* YBiIn2O6 (space group P3, #143): r2SCAN+rVV10 net magnetization 0.0 μB/atom
* Cu3Sn (space group Cmcm, #63): r2SCAN G 46 GPa, elastic modulus (E) 124 GPa; vs experiment: shear modulus 46.7 GPa (by the pulse-echo method), Young's modulus 123.2 GPa (by the pulse-echo method)